DFT results

We ran r2SCAN+SOC on orthorhombic ZrAu2In (Pmmm) (on the lattice of ZrIr2In) and found that its computed band gap is 0.00 eV.
When triclinic Sr2MgAlIn2 (P1) is calculated with HISS, the computed band gap is 0.00 eV.
We ran r2SCAN+SOC on monoclinic ScInZr4N6 (C2/m) and found that its density of states within about 0.4 eV of the Fermi level is 0.225 states/eV per atom.
When orthorhombic Au3Cu2 (Immm) is calculated with HSE06 hybrid DFT, the computed band gap is 0.00 eV.
We ran r2SCAN meta-GGA on Ta4NiIr7 (C2/m) (+2% biaxial strain in the (001) plane, other dimensions held) (remark: without LO-TO splitting) and found that its highest zone-center phonon is 188 cm-1.
We ran mTASK on orthorhombic Ga5P2As2Sb (Imm2) and found that its hole mass (harmonic mean over directions) is 0.250 m_e.
We ran DFT-LDA on antimonselite (Sb2Se3) (-3% biaxial strain in the (100) plane) and found that its volume is 25.7 Å³/atom. Measurements on unstrained Sb2Se3 (Pnma) find a volume of 27.09 Å³/atom (diffraction).
We ran DFT (PBEsol) on Li2Ag2TiSe4 (C222) and found that its formation energy is -0.70 eV/atom.
We ran vdW-DF2 on rhombohedral InPbTe (R-3m) and found that its density of states within about 0.2 eV of the Fermi level is 0.326 states/eV per atom.
We ran HSE06 hybrid DFT on cubic ScMnCuPt (F-43m) (remark: without LO-TO splitting) and found that its highest zone-center phonon is 244 cm-1.
We ran DFT (PBEsol) on K2CaIBr3 (Cm) (+3% uniaxial strain along [010]) and found that its energy relative to the unstrained cell is 2.615 meV/atom and its uniaxial stress, positive in tension is 0.817 GPa.
When orthorhombic Rb2SICl3Br2 (Fmm2) is calculated with DFT-LDA, the computed smallest direct gap is 1.164 eV.
We ran HSE06 hybrid DFT on β-Cr2N and found that its density of states within about 0.2 eV of the Fermi level is 0.540 states/eV per atom.
We ran r2SCAN meta-GGA on orthorhombic K2AuBr2Cl2 (Cmmm) (-1.5% biaxial strain in the (001) plane) and found that its longest distance from K to its first shell of neighbours is 3.389 Å and its strain normal to the (001) plane is 0.886 %.
We ran r2SCAN meta-GGA on monoclinic CoPt2Ni (P2/m) (+2.4% biaxial strain in the (001) plane) (remark: without LO-TO splitting) and found that its highest zone-center phonon is 233 cm-1.
We ran N12 on tetragonal AgCuHgGeSe4 (I-4) (+0.5% biaxial strain in the (100) plane) and found that its volume is 24.7 Å³/atom.